## CrVLa2O6 (P21/c)
PBE+U results
cell parameter a: 5.576 Å
cell parameter along the b axis: 5.634 Å
c lattice constant: 9.674 Å
∠(a, c) of the conventional cell: 125.0 deg

## MoWSe4 (P-3m1)
r2SCAN+rVV10 results
calculated lowest direct bandgap: 1.236 eV
experimental value: MoWSe4 (alloy, P63/mmc): smallest direct gap 1.56 eV (optical absorption at room temperature)

## Ni2Pd3Co (Amm2)
RPBE results
DOS near E_F (about ±0.2 eV): 1.428 states/eV per atom
spin polarisation in the vicinity of the Fermi level: -78.84 %
largest atomic spin magnetic moment: 2.026 Bohr magnetons

## ZnEuSiSe4 (Ama2), -0.5% equibiaxial strain in (010)
DFT (LDA) results
cell parameter a: 10.38 Å
cell parameter along the b axis: 6.121 Å
c lattice constant: 10.33 Å
theoretical density: 5.683 g cm⁻³
average nearest-neighbour interatomic distance: 2.418 Å
min. Si–1NN distance: 2.289 Å